DFT results

Crystal; Space group; Case; Method; Remark; Result; observed
MnFePdNi; P2/m; -; PBEsol+DMFT; not the ground state; "largest lasting magnetic moment of any d shell in the paramagnetic regime 3.614 μB; maximum short-time (τ = 0) d-shell moment 3.755 μB"; -
tetragonal AgPbSeF; P4/nmm; -; TM; -; E_f -1.11 eV per atom; -
tetragonal IrPt8; I4/mmm; -; SevenNet-0 (machine-learned potential); -; mean atomic volume 15.6 Å³ per atom; -
HgZnSeTe; C2; P1 order with 67% unlike pairs; r²SCAN; -; mean atomic volume 28.8 Å³ per atom; -
triclinic C10H34N4Na2O22P4; P-1; -; rVV10; doubtful: the cell isn't fully relaxed; E_f -0.97 eV per atom; -
tetragonal NaHg2GaS4; I-42m; +1.5% biaxial strain in the (001) plane; MACE-MPA-0+D3(BJ) (machine-learned potential); -; "energy relative to the unstrained structure 0.912 meV per atom; mean in-plane stress (negative in compression) 0.409 GPa"; -
tetragonal La2Au3Al4Ge; P-4m2; -3% uniaxial strain along [100]; HSE12+SOC; -; calculated E_g 0.00 eV; -
2H-TaS2; P63/mmc; -; HISS+SOC; -; calculated E_g 0.00 eV; -
orthorhombic Sc2TaCo2; Cmmm; -; GGA-PBEsol; -; E_f -0.17 eV per atom; -
TiPtS2Se2; Pm; -; GW (G0W0 from r2SCAN); -; calculated minimum direct band gap 0.963 eV; -
rhombohedral TaMo2C2; R-3m; -; GGA-PBEsol; -; E_f -0.34 eV per atom; -
orthorhombic Cr3Mn; Cmcm; -; GGA-PBEsol; -; "crystal density 8.016 g cm⁻³; mean nearest-neighbour (NN) spacing 2.406 Å; lattice parameter along the a axis 5.594 Å; unit-cell edge length b 7.906 Å; lattice parameter c 3.952 Å; ⟨d_NN⟩ (Mn site, 14-fold coordination) 2.578 Å"; -
rhombohedral Ga3Al2PSb4; R3m; -3.6% uniaxial strain along [11-20], other dimensions held; r²SCAN; -; "mean nearest-neighbour (NN) spacing 2.535 Å; smallest first-neighbour distance of aluminum 2.597 Å; maximum distance from Al to its first-shell neighbors 2.654 Å"; -
rhombohedral NiNa2Mn2O6; R3; -; GGA-PBEsol; -; E_f -1.64 eV per atom; -
monoclinic Mg2Mn4Se4TeS; Cm; -; PET-OMat-S (machine-learned potential); -; lowest q = 0 optical phonon frequency ν_opt (minus sign if imaginary) 45.53 cm-1; -
rhombohedral RbAuF6; R-3m; -; optB88-vdW; -; harmonic mean of the directional hole effective masses 3.823 m0; -
orthorhombic Hf3Co2Ir2Si5; Pmm2; -; GGA-PBEsol; -; E_f -0.71 eV per atom; -
rhombohedral Cd6BeTe7; R3m; -; r²SCAN; -; E_f -0.50 eV per atom; -
NbTaInC; P-3m1; -; SevenNet-l3i5 (machine-learned potential); -; mean atomic volume 16.0 Å³ per atom; -
rhombohedral BiAt3; R-3; -; r2SCAN+D3(BJ); -; m_e* 0.37 m0; -
monoclinic In5AlP6; Pm; +0.75% biaxial strain in the (010) plane; GLLB-SC; -; m_e* 0.10 m0; -
monoclinic Ti4PtS10; C2/m; +1% biaxial strain in the (001) plane; r2SCAN+rVV10; -; "energy relative to the unstrained structure 1.645 meV per atom; mean in-plane stress (negative in compression) 1.558 GPa"; -
rhombohedral CaYB2S6; R-3; at 0.5 GPa; TM; -; calculated E_g 0.00 eV; -
orthorhombic TaNb2Cr2N5; Imm2; at 10 GPa; r²SCAN; -; "lattice parameter along the a axis 3.012 Å; unit-cell edge length b 4.237 Å; lattice parameter c 15.29 Å; crystal density 9.203 g cm⁻³; mean nearest-neighbour (NN) spacing 2.103 Å; smallest first-neighbour distance of chromium 2.076 Å"; -
Mo2Pt2Se7Te; P3m1; -; GFN1-xTB (tight binding); -; mean atomic volume 19.1 Å³ per atom; -
tetragonal Zr8C4O; P-4m2; -; r²SCAN; -; mean atomic volume 15.8 Å³ per atom; -
orthorhombic MgCd5S6; C222; -; PET-MAD-S 1.6 (machine-learned potential); -; K_0 60 GPa; -
orthorhombic ordered W0.5Mo0.5Se2; Cmm2; -; r2SCAN+rVV10; -; E_f -0.67 eV per atom; -
wurtzite MnTe; P63mc; +1% biaxial strain in the (10-10) plane; GGA-PBEsol; not the ground state; mean atomic volume 30.9 Å³ per atom; unstrained MnTe (P63/mmc): volume 24.89 Å³/atom (diffraction)
CrPd9Ag2; P4/mmm; spins ferromagnetic; GGA-PBEsol; doubtful; total magnetic moment per atom 0.24 μB/atom; -
MnFe3Co; I4mm; -; SevenNet-l3i5 (machine-learned potential); doubtful: it relaxed to a cell whose proportions differ from the given one's by over 8%; "Hill shear modulus 72.05 GPa; isotropic Young's modulus in the Voigt–Reuss–Hill (VRH) scheme 195.9 GPa; C11 302.1 GPa; C12 209.8 GPa; C13 214.2 GPa; C33 238.5 GPa"; -
trigonal H8TiN2F6; P-3m1; at 1 GPa; HSE06+BSE; -; "lowest direct exciton binding energy 3.448 eV; energy of the first bright exciton 4.326 eV; optical absorption threshold at 10 per micron 4.776 eV; R(589 nm) 5.488 %; 589 nm refractive index 1.612"; -